First-principles data

Task: estimate the PBEsol result for the PtRuScSn(100) surface [I-4m2] (t_film = 8.6 Å).
Answer: average DOS within approximately ±0.2 eV of the Fermi level 0.488 states/eV per atom

Q: What does r²SCAN give for the (11-20) surface of TiNbMo4Ru2 [R-3m] (6.6 Å film)?
A: The average DOS within approximately ±0.2 eV of the Fermi level is 1.091 states/eV per atom.

Task: estimate the BEEF-vdW result for NiPRh [P4/nmm].
Answer: average DOS within approximately ±0.2 eV of the Fermi level 0.148 states/eV per atom

Task: estimate the TASK result for the (11-20) surface of Sc4Pt3Ga [R-3m] (11.6 Å film).
Answer: average DOS within approximately ±0.2 eV of the Fermi level 0.495 states/eV per atom

Q: What does r²SCAN+D3(BJ) give for a free-standing 2D crystal of Sb3SnTe6 [Cm] (1-layer)?
A: The average DOS within approximately ±0.2 eV of the Fermi level is 0.368 states/eV per atom.

Q: What does TM give for a free-standing 2D crystal of Se4SnZr [C2/m] (2-layer stack)?
A: The average DOS within approximately ±0.2 eV of the Fermi level is 0.217 states/eV per atom.

Q: What does PBEsol give for IrPd2Sn4 [R-3m]?
A: The average DOS within approximately ±0.2 eV of the Fermi level is 0.337 states/eV per atom, the isotropic shear modulus μ (Hill approximation) is 38.40 GPa, the Hill Young's modulus EH is 103.9 GPa, the C11 is 158.6 GPa, the C12 is 110.0 GPa and the C13 is 81.82 GPa.

Task: estimate the r²SCAN result for the (10-10) surface of MgZr3 [R-3m] (9.1 Å film).
Answer: average DOS within approximately ±0.2 eV of the Fermi level 1.125 states/eV per atom

Q: What does r²SCAN give for the (100) surface plane of chromium diphosphide (CrP2) [C2/m] (t_film = 10.6 Å)?
A: The average DOS within approximately ±0.2 eV of the Fermi level is 0.397 states/eV per atom.

Q: What does r²SCAN+SOC give for AuHfN [Pmmn]?
A: The average DOS within approximately ±0.2 eV of the Fermi level is 0.136 states/eV per atom.

Task: estimate the HSE06 result for the (110) surface of MgHf4Zn [P4/mmm] (8.9 Å film).
Answer: average DOS within approximately ±0.2 eV of the Fermi level 0.716 states/eV per atom

Q: What does PBEsol give for AsCoNdO [P4/nmm]?
A: The average DOS within approximately ±0.2 eV of the Fermi level is 1.895 states/eV per atom, the spin polarisation in the vicinity of the Fermi level is 87.83 % and the largest single-site spin moment (m_max) is 2.865 μ_B.
In experiments on it, the ordered moment is 1.39 μB (tetragonal ZrCuSiAs type, for Nd, 0.3 K, powder neutron diffraction).

Q: What does r²SCAN+SOC give for Mo6Ta2Ti [P-31m]?
A: The average DOS within approximately ±0.2 eV of the Fermi level is 0.661 states/eV per atom.

Q: What does r²SCAN give for the IrNb3Pt2(110) surface [P4/mmm] (t_film = 6.0 Å)?
A: The average DOS within approximately ±0.2 eV of the Fermi level is 0.953 states/eV per atom.

Task: estimate the r²SCAN+rVV10 result for the AgCu5Ni2(110) surface [Pmm2] (t_film = 4.2 Å).
Answer: average DOS within approximately ±0.2 eV of the Fermi level 0.851 states/eV per atom

Task: estimate the HSE06 result for the ordered Zr0.8Ti0.2In(110) surface [P4/mmm] (t_film = 4.4 Å).
Answer: average DOS within approximately ±0.2 eV of the Fermi level 1.382 states/eV per atom